First-principles data

NiVO4 (space group C2/m) / r2SCAN+U / mean free path at which the normalized cumulative κph reaches 0.5 at room temperature in r²SCAN+U BTE calculations 50.4 nm / four-phonon contribution to the total scattering rate of heat-carrying phonons at room temperature (BTE, r2SCAN+U) 8.0 %
orthorhombic Ca3La3Au4 (space group Amm2) / r2SCAN / cell volume per atom 29 Å3/atom
monoclinic Y3U2Ru4 (space group C2/m) / r2SCAN / TDDFT absorption depth at 30.4 nm 13.4 nm / TDDFT absorption depth at 58.4 nm 14.1 nm / reflectivity at 30.4 nm (TDDFT) 2.22 % / reflectivity at 58.4 nm (TDDFT) 3.13 %
orthorhombic CaSbO2Cl (space group Cmcm) / r2SCAN+rVV10 / E_f -2.3 eV/atom
orthorhombic YMg4Pd(001) surface (space group Cmcm) / r2SCAN / surface energy per unit area 1.0 J/m^2
CaAu2O4 (space group I41/a) / r2SCAN / mass per unit volume 9.09 g cm⁻³ / formation energy with respect to competing phases -215 meV per atom / cohesive energy 4.14 eV/atom
rhombohedral ScSnO2(0001) surface (space group R-3m) / r2SCAN / work function 3.0 eV
tetragonal La2Te (space group I4/mmm) / r2SCAN / second-highest principal plasma energy divided by the highest 1 / solar absorption efficiency of a flat surface 42 % / visible light transmittance of a film 10 nm thick 44 % / negative of the ratio of the real to the imaginary part of the permittivity at 633 nm 0.56 / reflectivity R(λ = 633 nm) 59 % / polarised reflectance contrast ΔR at 633 nm 11 points
chalcopyrite-type NaPN2 / G0W0@r2SCAN / calculated minimum direct band gap (G0W0+SOC) 7.25 eV / calculated ΔEg (direct minus fundamental, SOC-corrected G0W0) 0.16 eV
cubic AgTe3 (space group Im-3m) / r2SCAN+rVV10 / cell volume per atom 28 Å3/atom; vs lab value: AgTe3 (R3m): volume = 28.44 Å³/atom (diffraction)
LiCrTiO4 (space group Imma) / r2SCAN+U / total magnetic moment per atom 0.0 Bohr magnetons per atom
CuPt-ordered GaAlAs2 (space group R3m) / r2SCAN+rVV10 / κL along a at room temperature (BTE, r2SCAN) 46.19 W m⁻¹ K⁻¹ / BTE-calculated b-direction phonon thermal conductivity κph at room temperature in r2SCAN 46.19 W m⁻¹ K⁻¹ / lattice thermal conductivity along the c axis at room temperature (BTE, r2SCAN) 39.65 W m⁻¹ K⁻¹ / Λ50 at room temperature (phonon BTE, r2SCAN) 187.4 nm / average lattice thermal conductivity κL at room temperature without isotope scattering (Boltzmann transport equation, r2SCAN) 44.81 W m⁻¹ K⁻¹ / r2SCAN BTE 4ph share of heat-carrying phonon scattering at room temperature 10.3 %; vs lab value: Al0.5Ga0.5As (alloy, F-43m): thermal conductivity = 11 W/(m K) (alloy)